DFT results

BiTeSe3 (P21/m) (at 6 GPa) was studied in r2SCAN, where its calculated band gap equals 0.00 eV. Within HSE06, Ge2H6Zn (P2_1/c) is found to have a calculated band gap of 3.30 eV. Within PBEsol+SOC, lanthanum oxytelluride (La2O2Te) (I4/mmm) is found to have a calculated band gap of 1.80 eV. Within v2-sregTM, In3PdRh2Y3 (P-62m) is found to have a calculated band gap of 0.00 eV. Cu2USr2S5 (C2/m) (+3% uniaxial deformation along [001]) was studied in HISS, where its calculated band gap equals 1.71 eV. Within PBEsol, Pb2BiI (R-3m) is found to have a calculated band gap of 0.00 eV. Within LDA, KCaPO4 (P21/c) is found to have a calculated band gap of 4.12 eV. ZrTiSSe3 (Pm) (+1.5% uniaxial strain along [001]) was studied in OFR2 (remark: doubtful: the gap is so narrow that the bands may be crossed or inverted), where its calculated band gap equals 0.02 eV. Within LDA, ordered GaP0.875Sb0.125 (I-42m) (-1.6% biaxial strain parallel to (001)) is found to have a calculated band gap of 1.10 eV. Within HSE06, Pd5Co3 (P2/m) (remark: not the ground state) is found to have a calculated band gap of 0.00 eV. LaBaS2F (P4/nmm) was studied in revPBE0, where its calculated band gap equals 2.10 eV. Mo3TiS6Te2 (P3m1) (using the ZrMo3S6Te2 cell parameters) was studied in HSE06+D3(BJ), where its calculated band gap equals 0.00 eV. sulphur trioxide (SO3) (P2_1/c) (under uniaxial strain of +2% in the [001] direction, other dimensions fixed) was studied in v2-sregTM, where its calculated band gap equals 5.74 eV. MoTa7 (R-3m) was studied in MS-B86bl, where its calculated band gap equals 0.00 eV. Within PBEsol, ordered Rb2Zr0.5Ti0.5Bi2 (I222) is found to have a calculated band gap of 0.20 eV. Within HSE12s, C3H9ClSi (P21/m) (+3% biaxial strain in the (100) plane) is found to have a calculated band gap of 7.24 eV. Within BEEF-vdW, Bi2CdO6 (C2/m) is found to have a calculated band gap of 0.00 eV. Within SCAN+rVV10, stannite CZTSe is found to have a calculated band gap of 0.00 eV. As measured, Cu2ZnSnSe4 (tetragonal (kesterite or stannite), I-4) has a band gap of 0.93 eV (300 K, spectroscopic ellipsometry). Within LDA, WTe2 (P-6m2) is found to have a calculated band gap of 0.95 eV. In the lab, WTe2 (Pmn21) shows a band gap of 0.07 eV (nanostructure, 1 layer, micro-focus laser ARPES at 30-40 K). Within HSE06, iron disilicide (FeSi2) (Cmce) (6 GPa) is found to have a calculated band gap of 1.73 eV. Experimentally, FeSi2 (β, orthorhombic, Cmce) at ambient pressure has a band gap of 0.87 eV (298 K, direct). C4H11NO2Te (Pmn2_1) (6 GPa) was studied in HSE06+D3(BJ), where its calculated band gap equals 3.75 eV. AlCu2Ti (Fm-3m) was studied in PBEsol+DMFT, where its calculated band gap equals 0.00 eV. Zn3FeY4 (P4/mmm) was studied in HSE06 (remark: doubtful: the cell isn't fully relaxed), where its calculated band gap equals 0.00 eV. Within B3PW91, Cu2CsP (I4_1/amd) (1 GPa) is found to have a calculated band gap of 2.08 eV.